formula  symmetry  system  method  result  measured
orthorhombic PtGa2WO6  Cmmm  -  DFT-r2SCAN  net magnetization 0.00 μB per atom  -
tetragonal EuSnBi  I4_1/amd  -  r²SCAN+rVV10  ΔEf -0.68 eV/atom  -
orthorhombic K2PtS2  Immm  -  HSEsol  volume per atom 23.5 Å³ per atom  volume = 23.82 Å³/atom (diffraction)
orthorhombic MnCo4Al  Cmmm  -  DFT-r2SCAN  maximum local moment m_max 3.34 Bohr magnetons; magnetization 1.69 T; absolute value of the spin polarization at EF 29 %; min(E_non-FM) − EFM 140.5 meV per magnetic atom  -
orthorhombic CoPt2ScO6  Imma  -  r²SCAN+U  G 94 GPa; modulus of elasticity in tension 247 GPa  -
NaCuSe  P63/mmc  -  HSE06+D3  ΔEf -0.78 eV/atom  -
orthorhombic PtGeSe  Pca2_1  -  DFT-r2SCAN  G 77 GPa; modulus of elasticity in tension 194 GPa  -
Mn3ZnC  Pm-3m  transition: Curie  PBE linear response  Curie-Weiss temperature from linear response -92 K  -